PBEsol gives ordered In0.5Al0.5P (Pmc2_1) a V/N of 23 Å³ per atom.

WC predicts that LaPd5 (P6/mmm) (+3% biaxial strain parallel to (0001)) has an average DOS within approximately ±0.2 eV of the Fermi level of 0.830 states/eV per atom, an elastic strain energy of 21.05 meV/atom and a mean in-plane stress (negative in compression) of 5.957 GPa.

MS2 gives a two-dimensional crystal of CdH2O2 an ionisation energy of 4.6 eV.

When TiRh (P4/mmm) is measured, the volume is 14.95 Å³/atom (diffraction). PET-OMAD-S (machine-learned potential) predicts that TiRh (R-3m) has a V/N of 15 Å³ per atom.

PBE predicts that CdHgZn2S4 (P3m1) (-1% biaxial strain parallel to (0001)) has a min. optical phonon freq. at Γ (imag. as negative) of 25.62 cm^-1.

PBEsol predicts that CaF2-type nickel disilicide (under uniaxial strain of -2% in the [110] direction) (remark: without LO-TO splitting) has a highest-frequency Γ mode without LO–TO splitting of 349 cm^-1.

SevenNet-l3i5 (machine-learned potential) gives NiIn4 (Ccce) (+2% biaxial strain parallel to (001)) (remark: doubtful: the cell's symmetry or starting geometry may have kept it from a lower structure) a V/N of 24 Å³ per atom.

PET-MAD-S 1.6 (machine-learned potential) predicts that YSc2AlN4 (Cm) has a min. optical phonon freq. at Γ (imag. as negative) of 129.9 cm^-1.